DFT results

1. Y$_{4}$Ag$_{4}$Se$_{3}$STe$_{4}$ (Pm): DFT-HSE06 calculated band gap 2.3 eV
2. Sr$_{2}$RhMnN (P4/mmm): DFT-r2SCAN second-order elastic constant C$_{13}$ 35.91 GPa, second-order elastic constant C$_{33}$ 252.1 GPa, second-order elastic constant C$_{44}$ 36.14 GPa, largest on-site spin moment 4.278 μ_B, Hill-averaged Poisson ratio 0.268, aggregate compressional wave velocity V$_{P}$ 4.577 km/s
3. VTe (Cmcm): PBEsol+SOC magnetization M 0.0 μB/atom
4. Ti3Pt3GeSi2 (Imm2): TPSS median photon energy of the optical transitions 2.930 eV
5. CoRu2Sb (Fm-3m), +3% biaxial strain in the (111) plane: r2SCAN+rVV10 average volume per atom 15 A^3/atom
6. Cd$_{4}$S$_{3}$Se (Pc): DFT-PBEsol ΔH$_{f}$ -0.6 eV/atom
7. In$_{2}$Fe$_{2}$SbTe$_{3}$ (Imm2): DFT-HSE06 (remark: doubtful: it includes the strain energy of another functional's geometry) ΔH$_{f}$ -0.1 eV/atom
8. V$_{3}$CP (Cmcm), (001) in-plane biaxial strain of -0.5%: DFT-PBEsol density of states within about 0.2 eV of the Fermi energy 0.733 states/eV per atom, strain energy 0.671 meV/atom, average in-plane stress (tensile positive) -1.827 GPa
9. Fe$_{5}$Pt$_{2}$ (C2/m): PBEsol+DMFT max. long-lived d moment (PM state) 2.416 μ_B, largest instantaneous d-electron local moment 2.687 μ_B
10. Ti$_{2}$Pt$_{2}$S$_{6}$TeSe (P1): r2SCAN50 calculated direct gap E$_{g}$,dir 3.167 eV
11. AlAs (Cmcm): DFT-HSE06 calculated band gap 0.0 eV; vs expt.: AlAs (sphalerite, F-43m): band gap = 2.23 eV (298 K)
12. Ga3AlN3As (Pm): DFT-r2SCAN mean distance between the arsenic site and the 4 closest atoms 2.306 Å
13. chalcopyrite cadmium tin diarsenide, (001) in-plane biaxial strain of -1.5%: DFT-r2SCAN cell length a 6.053 Å, c-axis length 12.24 Å, density 5.642 g/cm3, mean NN distance 2.625 Å, smallest first-neighbour distance of cadmium 2.643 Å, maximum first-shell bond length around cadmium 2.643 Å; vs expt.: unstrained CdSnAs2 (chalcopyrite, I-42d): a = 6.099, c = 11.926 Å (powder XRD), density = 5.72 g/cm³
14. Au$_{2}$Sn$_{3}$Pb (Pn-3m): DFT-HSE06 average volume per atom 26 A^3/atom
15. Rb$_{4}$CdAs$_{2}$ (R-3m): DFT-HSE06 incompressibility 14 GPa
16. ZrSn$_{2}$S$_{4}$Se$_{2}$ (Cm), under uniaxial strain of +2.4% in the [010] direction: LAK (remark: doubtful) hole effective mass m$_{h}$* harmonically averaged over directions 1.100 mₑ